PBEsol gives dhcp aluminium (+2% biaxial strain in the (0001) plane) (remark: without LO-TO splitting) a highest-frequency Γ mode without LO–TO splitting of 335 cm⁻¹. When Si0.5Ge0.5 (diamond-type random alloy, Fd-3m) is measured, the highest zone-centre phonon is 490 cm⁻¹ (film, 300 K, Raman scattering). Tersoff (force field) predicts that SiGe in P6_3/mmc, hexagonal (-2.4% uniaxial strain along [11-20]) (remark: without LO-TO splitting) has a highest-frequency Γ mode without LO–TO splitting of 505 cm⁻¹. MACE-MPA-0 (machine-learned potential) predicts that RuCo2NiSi8 in P4/mmm, tetragonal (remark: without LO-TO splitting) has a highest-frequency Γ mode without LO–TO splitting of 366 cm⁻¹. Measurements on unstrained MoP (P-6m2) find a highest zone-centre phonon of 409 cm⁻¹ (single crystal, Raman at room temperature). PET-OMat-S (machine-learned potential) predicts that WC-type molybdenum monophosphide (+2.4% biaxial strain in the (0001) plane, other dimensions held) (remark: without LO-TO splitting) has a highest-frequency Γ mode without LO–TO splitting of 380 cm⁻¹. PBE gives Cu2AuBi in F-43m, cubic (remark: without LO-TO splitting) a highest-frequency Γ mode without LO–TO splitting of 88 cm⁻¹. In experiments on unstrained BaTiO3 (P4mm), the highest zone-centre phonon is 519 cm⁻¹ (polycrystal, Raman). PBE gives tetragonal barium metatitanate (-1% uniaxial strain along [001]) (remark: without LO-TO splitting) a highest-frequency Γ mode without LO–TO splitting of 559 cm⁻¹. PET-OMAD-S (machine-learned potential) predicts that AlB2-type NbB2 in P6/mmm (-1.2% biaxial strain in the (0001) plane) (remark: without LO-TO splitting) has a highest-frequency Γ mode without LO–TO splitting of 801 cm⁻¹. GFN1-xTB (tight binding) gives W3VS8 in Pmm2 (remark: without LO-TO splitting) a highest-frequency Γ mode without LO–TO splitting of 451 cm⁻¹. PET-OMat-S (machine-learned potential) gives Ga2NAs in P-4m2, tetragonal (remark: without LO-TO splitting) a highest-frequency Γ mode without LO–TO splitting of 443 cm⁻¹. PET-MAD-S 1.6 (machine-learned potential) predicts that chalcopyrite silver aluminium diselenide (+1.5% biaxial strain in the (110) plane) (remark: without LO-TO splitting) has a highest-frequency Γ mode without LO–TO splitting of 347 cm⁻¹. Experimentally, unstrained KTaO3 (Pm-3m) has a highest zone-centre phonon of 543 cm⁻¹ (powder, 300 K, infrared reflectivity). PBE gives perovskite potassium metatantalate (+2% biaxial strain in the (001) plane) (remark: without LO-TO splitting) a highest-frequency Γ mode without LO–TO splitting of 507 cm⁻¹. r²SCAN predicts that Ge7Si in P3m1, trigonal (-2.25% uniaxial strain along [11-20]) (remark: without LO-TO splitting) has a highest-frequency Γ mode without LO–TO splitting of 406 cm⁻¹. MACE-MPA-0 (machine-learned potential) gives MoNi in P4/mmm (remark: without LO-TO splitting) a highest-frequency Γ mode without LO–TO splitting of 202 cm⁻¹. Stillinger-Weber (force field) gives Zn3SeTe2 in P3m1, trigonal (remark: without LO-TO splitting) a highest-frequency Γ mode without LO–TO splitting of 315 cm⁻¹. PBE predicts that Zn2SeTe in P3m1 (remark: without LO-TO splitting) has a highest-frequency Γ mode without LO–TO splitting of 199 cm⁻¹. SevenNet-l3i5 (machine-learned potential) predicts that CsAlSiO4 in P6_3, hexagonal (remark: without LO-TO splitting) has a highest-frequency Γ mode without LO–TO splitting of 1050 cm⁻¹.